{"formula": "cubic perovskite BaMoO3", "sg": "Pm-3m", "xc": "DFT (r2SCAN)", "site magnetic moment (max.) [Bohr magnetons]": 0.82, "net magnetization [T]": 0.00, "unsigned degree of spin polarisation at EF [%]": 0.0, "energy of the lowest non-ferromagnetic order relative to the ferromagnetic state [meV per magnetic atom]": -112}
{"formula": "Ag2CoO2", "sg": "P-3m1", "xc": "DFT (r2SCAN)", "site magnetic moment (max.) [Bohr magnetons]": 0.12, "net magnetization [T]": 0.03, "unsigned degree of spin polarisation at EF [%]": 65, "energy of the lowest non-ferromagnetic order relative to the ferromagnetic state [meV per magnetic atom]": 4}
{"formula": "Ti2Nb3Si3", "sg": "P63/mcm", "xc": "DFT (r2SCAN)", "remark": "the magnetic order is undecided", "site magnetic moment (max.) [Bohr magnetons]": 0.15, "net magnetization [T]": 0.08, "unsigned degree of spin polarisation at EF [%]": 1, "energy of the lowest non-ferromagnetic order relative to the ferromagnetic state [meV per magnetic atom]": 2.4}
{"formula": "LaEuPd6", "sg": "P4/mmm", "xc": "DFT (r2SCAN)", "remark": "the magnetic order is undecided", "site magnetic moment (max.) [Bohr magnetons]": 6.51, "net magnetization [T]": 0.00, "unsigned degree of spin polarisation at EF [%]": 0.0, "energy of the lowest non-ferromagnetic order relative to the ferromagnetic state [meV per magnetic atom]": -3}
{"formula": "Y5AgSn2", "sg": "Cmcm", "xc": "DFT (r2SCAN)", "site magnetic moment (max.) [Bohr magnetons]": 0.06, "net magnetization [T]": 0.02, "unsigned degree of spin polarisation at EF [%]": 2, "energy of the lowest non-ferromagnetic order relative to the ferromagnetic state [meV per magnetic atom]": 5}
{"formula": "TaCo2Ni", "sg": "P4/mmm", "xc": "DFT (r2SCAN)", "site magnetic moment (max.) [Bohr magnetons]": 0.64, "net magnetization [T]": 0.22, "unsigned degree of spin polarisation at EF [%]": 85, "energy of the lowest non-ferromagnetic order relative to the ferromagnetic state [meV per magnetic atom]": 64}
{"formula": "NiV3S6", "sg": "P-1", "xc": "DFT (r2SCAN)", "site magnetic moment (max.) [Bohr magnetons]": 1.49, "net magnetization [T]": 0.21, "unsigned degree of spin polarisation at EF [%]": 100}
{"formula": "K3GdO3", "sg": "C2/m", "xc": "DFT (r2SCAN)", "site magnetic moment (max.) [Bohr magnetons]": 6.77, "net magnetization [T]": 0.00, "energy of the lowest non-ferromagnetic order relative to the ferromagnetic state [meV per magnetic atom]": -1}
{"formula": "CeOs2Si2", "sg": "I4/mmm", "xc": "DFT (r2SCAN)", "site magnetic moment (max.) [Bohr magnetons]": 0.80, "net magnetization [T]": 0.13, "unsigned degree of spin polarisation at EF [%]": 41, "energy of the lowest non-ferromagnetic order relative to the ferromagnetic state [meV per magnetic atom]": 18}
{"formula": "Sr4CuGaSi2", "sg": "Amm2", "xc": "r2SCAN+rVV10", "site magnetic moment (max.) [Bohr magnetons]": 0.04, "net magnetization [T]": 0.04, "unsigned degree of spin polarisation at EF [%]": 29}
{"formula": "GdTaO4", "sg": "P2/c", "xc": "DFT (r2SCAN)", "site magnetic moment (max.) [Bohr magnetons]": 6.87, "net magnetization [T]": 0.00, "energy of the lowest non-ferromagnetic order relative to the ferromagnetic state [meV per magnetic atom]": -1, "measured": "GdTaO4 (C2/c): saturation moment per atom = 1.147 μB (powder, saturating magnetisation at 2 K and 9 T)"}
{"formula": "hexagonal NiSe", "xc": "DFT (r2SCAN)", "site magnetic moment (max.) [Bohr magnetons]": 1.13, "net magnetization [T]": 0.00, "energy of the lowest non-ferromagnetic order relative to the ferromagnetic state [meV per magnetic atom]": -179}
{"formula": "MgNi2", "sg": "P63/mmc", "xc": "DFT (r2SCAN)", "site magnetic moment (max.) [Bohr magnetons]": 0.52, "net magnetization [T]": 0.22, "unsigned degree of spin polarisation at EF [%]": 57, "energy of the lowest non-ferromagnetic order relative to the ferromagnetic state [meV per magnetic atom]": 2}
{"formula": "CePtGa2", "sg": "Cmcm", "xc": "DFT (r2SCAN)", "site magnetic moment (max.) [Bohr magnetons]": 0.81, "net magnetization [T]": 0.00, "unsigned degree of spin polarisation at EF [%]": 0.0, "energy of the lowest non-ferromagnetic order relative to the ferromagnetic state [meV per magnetic atom]": -8}
{"formula": "Ni2IrPt2", "sg": "I4mm", "xc": "DFT (r2SCAN)", "site magnetic moment (max.) [Bohr magnetons]": 0.97, "net magnetization [T]": 0.00, "unsigned degree of spin polarisation at EF [%]": 0.0, "energy of the lowest non-ferromagnetic order relative to the ferromagnetic state [meV per magnetic atom]": -18}
{"formula": "GdRuP", "sg": "P4/nmm", "xc": "DFT (r2SCAN)", "site magnetic moment (max.) [Bohr magnetons]": 7.22, "net magnetization [T]": 0.00, "unsigned degree of spin polarisation at EF [%]": 0.0, "energy of the lowest non-ferromagnetic order relative to the ferromagnetic state [meV per magnetic atom]": -39}
{"formula": "YTiSi", "sg": "P4/nmm", "xc": "DFT (r2SCAN)", "site magnetic moment (max.) [Bohr magnetons]": 0.70, "net magnetization [T]": 0.09, "unsigned degree of spin polarisation at EF [%]": 31, "energy of the lowest non-ferromagnetic order relative to the ferromagnetic state [meV per magnetic atom]": 38.3}
{"formula": "Mn3Fe6Ga3Ge2", "sg": "Amm2", "xc": "DFT (r2SCAN)", "remark": "the magnetic order is undecided", "site magnetic moment (max.) [Bohr magnetons]": 3.56, "net magnetization [T]": 1.16, "unsigned degree of spin polarisation at EF [%]": 1, "energy of the lowest non-ferromagnetic order relative to the ferromagnetic state [meV per magnetic atom]": -3}
{"formula": "AuTiS2", "sg": "P-6m2", "xc": "DFT-PBE", "site magnetic moment (max.) [Bohr magnetons]": 0.57, "net magnetization [T]": 0.00, "unsigned degree of spin polarisation at EF [%]": 0.0, "energy of the lowest non-ferromagnetic order relative to the ferromagnetic state [meV per magnetic atom]": -16}
{"formula": "MnAlSi", "sg": "Fdd2", "xc": "DFT (r2SCAN)", "site magnetic moment (max.) [Bohr magnetons]": 1.69, "net magnetization [T]": 0.00, "energy of the lowest non-ferromagnetic order relative to the ferromagnetic state [meV per magnetic atom]": -247}
{"formula": "LaRu2P", "sg": "Cmcm", "xc": "DFT (r2SCAN)", "remark": "the magnetic order is undecided", "site magnetic moment (max.) [Bohr magnetons]": 0.31, "net magnetization [T]": 0.00, "unsigned degree of spin polarisation at EF [%]": 0.0, "energy of the lowest non-ferromagnetic order relative to the ferromagnetic state [meV per magnetic atom]": -4.1}
{"formula": "Er3Pt2", "sg": "C2/m", "xc": "DFT (r2SCAN)", "remark": "4f moments left out", "site magnetic moment (max.) [Bohr magnetons]": 0.06, "net magnetization [T]": 0.03, "unsigned degree of spin polarisation at EF [%]": 15}
{"formula": "Y4Co2Ni2Sn", "sg": "Immm", "xc": "DFT (r2SCAN)", "site magnetic moment (max.) [Bohr magnetons]": 1.54, "net magnetization [T]": 0.00, "unsigned degree of spin polarisation at EF [%]": 0.0, "energy of the lowest non-ferromagnetic order relative to the ferromagnetic state [meV per magnetic atom]": -33}
{"formula": "Y2NiRu", "sg": "Fm-3m", "xc": "DFT (r2SCAN)", "site magnetic moment (max.) [Bohr magnetons]": 0.51, "net magnetization [T]": 0.06, "unsigned degree of spin polarisation at EF [%]": 5, "energy of the lowest non-ferromagnetic order relative to the ferromagnetic state [meV per magnetic atom]": 3}